Task: estimate the HSEsol result for ordered Hf0.25Ti0.75O2 (Immm).
Answer: calculated energy gap 3.4 eV

Task: estimate the LDA result for the (11-20) face of norsethite BaMgC2O6 (R-3m) (film 7.5 angstroms in thickness).
Answer: VBM depth below vacuum 6.7 eV

Q: What does GGA-PBE give for Ba2PbO4 (barium orthoplumbate) (Pbam)?
A: The low-frequency dielectric constant is 20.

Q: What does HSE03 give for a neutral selenium vacancy (V_Se) (site 1 of 3) in TiSn2S3Se3 (P3m1) (36-atom supercell) (remark: doubtful: the cells may differ in a second way, such as a distortion that only some of them made, so their differences needn't come from the stated change)?
A: The calculated widest band gap in the vicinity of the Fermi level is 0.603 eV and the calculated electronic gap between occupied and empty levels is 0.603 eV.

Task: estimate the r²SCAN result for the (110) surface of eta-AuSn4 (Ccce) (8.6 Å film).
Answer: average nearest-neighbour interatomic distance 2.806 angstrom, film thickness t from the outermost nuclear positions 7.400 angstrom and shortest interatomic distance 2.753 angstrom

Task: estimate the GGA-PBEsol result for ScTaAl2 (Pmn21).
Answer: E_form -0.2 eV/atom

Task: estimate the GGA-PBE result for TiNb2Co9 (Cmmm).
Answer: mass density 8.913 g/cm³, average nearest-neighbour interatomic distance 2.541 angstrom, lattice parameter along the a axis 5.121 angstrom, cell parameter along the b axis 15.36 angstrom, c-axis lattice parameter 3.620 angstrom and mean Nb–neighbor distance (12 nearest neighbors) 2.567 angstrom

Q: What does r²SCAN give for the (001) face of FeB-type manganese monoboride (Pnma) (film 8.1 angstroms in thickness) (remark: doubtful)?
A: The E_vac − EF is 4.6 eV.

Task: estimate the r²SCAN result for the (10-10) face of NiMn (R-3m) (film 6.3 angstroms in thickness) (remark: doubtful).
Answer: surface energy γ 3.0 J/m2

Task: estimate the GGA-PBEsol result for a molybdenum dopant on a niobium site (Mo_Nb) in Nb2CP MAX phase (substituted fraction x = 1/16).
Answer: substitution energy 1.3 eV

Task: estimate the HSE06@PBE result for the (100) face of HInO2 (Pmn21) (film 6.6 angstroms in thickness).
Answer: conduction band minimum below the vacuum level 4.7 eV

Q: What does GGA-PBEsol give for zinc-blende GaP (F-43m)?
A: The calculated energy gap is 1.6 eV.
Experimentally, it has a band gap of 2.3 eV (zincblende, 300 K).

Q: What does WC give for TeSe (P4/mmm)?
A: The volume is 27 A^3/atom.

Task: estimate the LDA result for an isolated sheet of SnP2S6 (R3) (2-layer-thick film).
Answer: conduction band minimum below the vacuum level 5.3 eV

Task: estimate the MACE-MPA-0 (machine-learned potential) result for the (11-20) face of CsInO2 (P63/mmc) (film 6.8 angstroms in thickness).
Answer: surface energy γ 0.2 J/m2

Q: What does GGA-PBEsol give for the (100) face of YCuAsP (P4/nmm) (film 7.6 angstroms in thickness)?
A: The E_vac − EF is 4.1 eV.

Task: estimate the LDA result for Mn2VSbTe5 (P3m1).
Answer: average DOS within approximately ±0.2 eV of the Fermi level 0.608 states/eV per atom, spin polarization ratio near the Fermi energy 63.27 % and largest atomic spin magnetic moment 4.529 Bohr magnetons

Q: What does GGA-PBE give for the (11-20) face of CrN (chromium mononitride) (P-6m2) (film 5.3 angstroms in thickness) (remark: doubtful: it includes the strain energy of another functional's geometry)?
A: The surface energy γ is 2.5 J/m2.

Q: What does GGA-PBEsol give for ordered Cd0.5Hg0.5Te (P3m1)?
A: The lattice parameter along the a axis is 4.592 angstrom, the c-axis lattice parameter is 7.525 angstrom, the mass density is 6.865 g/cm³, the average nearest-neighbour interatomic distance is 2.813 angstrom and the shortest interatomic distance is 2.810 angstrom.

Q: What does r²SCAN give for BaSnHfZrO6 (Fmm2)?
A: The average electron effective mass is 0.81 m_e.

Q: What does LDA give for InGaAl4N6 (R3)?
A: The average electron effective mass is 0.25 m_e.

Q: What does PBE+D3(BJ) give for ordered Al0.5In0.25Ga0.25Te0.25Se0.75 (Cm)?
A: The lattice parameter along the a axis is 16.64 angstrom, the cell parameter along the b axis is 3.889 angstrom, the c-axis lattice parameter is 6.748 angstrom, the mass density is 4.619 g/cm³, the average nearest-neighbour interatomic distance is 2.497 angstrom and the cell angle beta (conventional cell) is 96.70 deg.

Task: estimate the GGA-PBE result for BAlPSb (Pmm2) (remark: doubtful).
Answer: average DOS within approximately ±0.4 eV of the Fermi level 0.269 states/eV per atom

Task: estimate the SevenNet-0 (machine-learned potential) result for a neutral oxygen vacancy (V_O) in O3-NaScO2 (R-3m) (vs. pure elements, 28 atoms/cell).
Answer: formation energy E_f 7.3 eV

Q: What does rev-vdW-DF2 give for PbSiSe3 (R3m) (remark: doubtful)?
A: The c-axis lattice parameter is 32.62 angstrom.

Q: What does GGA-PBEsol give for a neutral tin vacancy (V_Sn) (4-fold site) in Sn2Si4C3Ge3 (P3m1) (vs. pure elements, 36 atoms/cell)?
A: The formation energy E_f is 4.4 eV.

Q: What does revPBE+D3(BJ) give for an isolated sheet of ε-gallium(II) selenide (thickness 1 layer)?
A: The VBM depth below vacuum is 5.8 eV.
As measured, GaSe (P-6m2) has an ionisation energy of 5.4 eV (ultraviolet photoemission in ultrahigh vacuum).

Q: What does HSE03 give for an isolated sheet of MoPBr (P63mc) (thickness 1 layer) (remark: doubtful: the step to a band edge, which was taken from another method's bands, may not hold here)?
A: The conduction band minimum below the vacuum level is 5.8 eV.

Q: What does GGA-PBEsol give for the (100) face of orthorhombic magnesium silicon nitride (Pna21) (film 5.3 angstroms in thickness)?
A: The surface energy γ is 1.9 J/m2.

Task: estimate the r2SCAN+rVV10 result for an oxygen dopant on a nitrogen site (O_N) in TaMoN2 (P63/mmc) (doped with 25% oxygen).
Answer: average DOS within approximately ±0.4 eV of the Fermi level 0.258 states/eV per atom

Q: What does SevenNet-0 (machine-learned potential) give for β-aluminium titanate (Cmcm)?
A: The volume is 10 A^3/atom.

Q: What does GGA-PBEsol give for the (001) surface of NiO (Fm-3m) (12.3 Å film) (remark: doubtful)?
A: The surface energy γ is 0.6 J/m2.